formula & symmetry & system & functional & remark & result & lab value \\
\hline
monoclinic SiGe & Cm & +4.5% shear deformation between [010] and [001] & PBEsol & doubtful: the gap is so narrow that the bands may be inverted & conduction-band effective mass 0.28 mₑ & - \\
monoclinic Si8C3Ge5 & Pm & under 4 GPa & SCAN & - & D(E) averaged from about 0.4 eV below to about 0.4 eV above EF 0.116 states/eV per atom & - \\
trigonal HfTaSi & P3212 & - & PBE & - & average volume per atom 17.9 A^3/atom & - \\
monoclinic Al2InSb3 & Cm & - & PBEsol & - & conduction-band effective mass 0.14 mₑ & - \\
L10 PtCo & - & - & PBE & - & average volume per atom 13.5 A^3/atom & volume = 13.34 Å³/atom (diffraction) \\
TaVN & P4/nmm & - & r2SCAN & - & formation enthalpy -1.01 eV atom⁻¹ & - \\
tetragonal Zn2Sn3MgO6 & P4mm & - & rev-vdW-DF2 & - & D(E) averaged from about 0.4 eV below to about 0.4 eV above EF 0.121 states/eV per atom & - \\
21R-carborundum & R3m & -0.8% (10-10) biaxial strain & GFN1-xTB (tight binding) & - & conduction-band effective mass 0.57 mₑ & unstrained SiC (6H, P63mc): electron mass = 0.69 m_e \\
trigonal SnSi2 & P-3m1 & - & TPSS & - & average volume per atom 24.2 A^3/atom & - \\
monoclinic Al6NbMo & C2/m & under 8 GPa & PBE & - & D(E) averaged from about 0.2 eV below to about 0.2 eV above EF 0.402 states/eV per atom & - \\
trigonal AlGaIn2N4 & P3m1 & +0.8% (0001) biaxial strain & PBEsol & - & lattice parameter a 3.358 Å; cell length c 21.78 Å; D_calc 5.968 g/cm³; average nearest-neighbor distance 1.986 Å; shortest bond length from Ga to its first coordination sphere 1.925 Å; longest Ga bond length in the first coordination shell 2.027 Å & - \\
orthorhombic VTiN2 & Pmm2 & - & LDA & - & average volume per atom 8.7 A^3/atom & - \\
tetragonal SnNbSr2O6 & P4/mmm & - & MACE-MPA-0 (machine-learned potential) & - & elastic stiffness constant C44 59.09 GPa; Voigt-Reuss-Hill Poisson ratio ν_VRH 0.269; vL (polycrystal) 6.289 km s⁻¹; speed of sound (shear waves, polycrystal) 3.534 km s⁻¹; elastic-constant Debye temperature TD 487.0 K & - \\
hexagonal Nb5As6 & P63/mcm & - & PBEsol & - & D(E) averaged from about 0.4 eV below to about 0.4 eV above EF 0.574 states/eV per atom & - \\
layered hexagonal aluminium nitride & - & uniaxially strained by -1.2% along [0001] & PBEsol & - & relative permittivity εr (electronic contribution, averaged over directions) 4.654; direction-averaged n(0) 2.157; birefringence Δn (ne − no) 0.092 & unstrained AlN (P63mc): electronic permittivity = 4.6, refractive index = 2.1 \\
monoclinic Zr2WTa4C7 & Cm & - & r2SCAN & - & D(E) averaged from about 0.4 eV below to about 0.4 eV above EF 0.267 states/eV per atom & - \\
Ge2SSe & R-3m & - & optB88-vdW & - & incompressibility 57 GPa & - \\
cubic SnCoFeMn & F-43m & - & PBEsol & - & formation enthalpy -0.01 eV atom⁻¹ & - \\
Au2NaClBr2 & P3m1 & at 2 GPa & HSE03 & - & computed bandgap energy 0.85 eV & - \\
rhombohedral Al3Ga2As5 & R3m & -1.5% (10-10) biaxial strain & PBE & - & computed bandgap energy 0.92 eV & - \\
matlockite PbFCl & - & - & GW (G0W0 from PBE) & - & computed minimum direct band gap 4.822 eV & optical gap = 4.59 eV (single crystal, transmission edge) \\
monoclinic MoWGe2Si2 & Cm & - & PBE & - & average volume per atom 14.5 A^3/atom & - \\
tetragonal Al4Ni3Pt & P4/mmm & +1% (100) biaxial strain & PBEsol & - & D(E) averaged from about 0.2 eV below to about 0.2 eV above EF 0.406 states/eV per atom & - \\
CaHfMoO6 & F-43m & - & PET-MAD-S 1.6 (machine-learned potential) & - & lowest optical phonon frequency at Γ (imaginary shown as negative) -181.3 cm-1 & - \\